Task: estimate the hybrid DFT (HSE06) result for MoCo (space group P4/mmm) (in the MoIr lattice).
Answer: net magnetic moment 0.96 μB per atom

Q: What does DFT (r2SCAN) give for CrFeB2 (space group Amm2)?
A: The net magnetic moment is 0.70 μB per atom.

Task: estimate the DFT (r2SCAN) result for ZrNi3Si2 (space group P6/mmm).
Answer: net magnetic moment 0.29 μB per atom

Q: What does DFT (PBEsol) give for Fe3Ge (space group Fm-3m) (biaxial ε∥ = +2%, (110) plane)?
A: The net magnetic moment is 1.31 μB per atom.
When unstrained Fe3Ge (Fm-3m) is measured, the saturation moment per atom is 1.323 μB (saturation magnetisation).

Q: What does DFT (PBEsol) give for Eu2O2Se (space group P-3m1) (under uniaxial strain of -1% in the [11-20] direction)?
A: The net magnetic moment is 2.40 μB per atom.

Q: What does DFT (r2SCAN) give for Sc3CoPt2 (space group P4/mmm)?
A: The net magnetic moment is 0.14 μB per atom.

Q: What does DFT (r2SCAN) give for TiZrVSe6 (space group R3) (in the TiZrSnSe6 lattice)?
A: The net magnetic moment is 0.13 μB per atom.

Q: What does DFT (r2SCAN) give for B20 MnSi (space group P213) (+2.25% biaxial strain in the (001) plane)?
A: The net magnetic moment is 1.03 μB per atom.
As measured, unstrained MnSi (P213) has a saturation moment per atom of 0.2 μB (below Curie temperature).

Task: estimate the PBEsol+SOC result for Cu2CrAlO4 (space group C2/m).
Answer: net magnetic moment 0.00 μB per atom

Task: estimate the PBEsol+SOC result for zinc-blende MnO.
Answer: net magnetic moment 2.49 μB per atom

Q: What does DFT (PBEsol) give for Li2MnSnSe4 (space group I-4) (+3% biaxial strain in the (001) plane)?
A: The net magnetic moment is 0.00 μB per atom.

Task: estimate the hybrid DFT (HSE06) result for Co3Ge (space group Pm-3m).
Answer: net magnetic moment 1.27 μB per atom

Q: What does AM05 give for MoCo3 (space group Pmmn)?
A: The net magnetic moment is 0.30 μB per atom.

Task: estimate the v2-sregTM result for NiSbO2 (space group C2221).
Answer: net magnetic moment 0.26 μB per atom

Q: What does r²SCAN+rVV10 give for PtNi2Co3 (space group P4/mmm)?
A: The net magnetic moment is 1.26 μB per atom.

Task: estimate the DFT (PBEsol) result for Ta3Cr (space group Pm-3n) (in the Mo3Cr lattice) (remark: doubtful: two programs disagree under PBEsol).
Answer: net magnetic moment 0.02 μB per atom

Q: What does DFT (r2SCAN) give for MnCo2Sn (space group Fm-3m) (+3% biaxial strain in the (001) plane)?
A: The net magnetic moment is 1.32 μB per atom.
As measured, unstrained MnCo2Sn (Fm-3m) has a saturation moment per atom of 1.27 μB.

Task: estimate the hybrid DFT (HSE06) result for Cu2NiSiS4 (space group I-42m) (remark: not the ground state).
Answer: net magnetic moment 0.25 μB per atom

Q: What does DFT (PBEsol) give for Mg5TiAl2 (space group C222)?
A: The net magnetic moment is 0.12 μB per atom.

Q: What does DFT (PBEsol) give for InTi2AlSb4 (space group R3m)?
A: The net magnetic moment is 0.18 μB per atom.

Q: What does DFT (PBEsol) give for hcp Ni (space group P63/mmc)?
A: The net magnetic moment is 0.62 μB per atom.
Experimentally, Ni (fcc, Fm-3m) has a saturation moment per atom of 0.61 μB (0 K).

Q: What does DFT (r2SCAN) give for CoCuAl2 (space group Fm-3m) (in the IrCuAl2 lattice) (remark: doubtful)?
A: The net magnetic moment is 0.23 μB per atom.

Q: What does AM05+U give for Cu2CrInO4 (space group C2/m) (remark: not the ground state)?
A: The net magnetic moment is 0.00 μB per atom.

Task: estimate the PBEsol+SOC result for A15 Fe (space group Pm-3n) (biaxial ε∥ = +2.4%, (001) plane) (remark: doubtful: the result may owe much to the strain of another method's geometry).
Answer: net magnetic moment 2.45 μB per atom
When unstrained Fe (Im-3m) is measured, the saturation moment per atom is 2.22 μB (bulk).

Task: estimate the vdW-DF2 result for CsNdO2 (space group R-3m) (at p = 8 GPa) (remark: doubtful: the cell isn't fully relaxed).
Answer: net magnetic moment 0.75 μB per atom

Q: What does AM05 give for Ta2FeCoNi4 (space group Cmmm)?
A: The net magnetic moment is 0.28 μB per atom.

Q: What does mBEEF give for CoNi5 (space group P4/mmm) (under uniaxial strain of +1.6% in the [110] direction)?
A: The net magnetic moment is 0.93 μB per atom.

Task: estimate the PBEsol+SOC result for EuOH (space group R-3m) (biaxially strained by -4.5% in the (0001) plane, cell otherwise fixed).
Answer: net magnetic moment 1.99 μB per atom

Task: estimate the r²SCAN+rVV10 result for CrFe4Cu (space group F-43m).
Answer: net magnetic moment 2.40 μB per atom

Q: What does hybrid DFT (HSE06) give for PrNiB2 (space group Amm2) (remark: not the ground state)?
A: The net magnetic moment is 0.60 μB per atom.

Task: estimate the WC result for V2MnIr3 (space group P4/mmm).
Answer: net magnetic moment 0.44 μB per atom

Task: estimate the N12 result for EuMnSbF (space group Pmmn).
Answer: net magnetic moment 0.00 μB per atom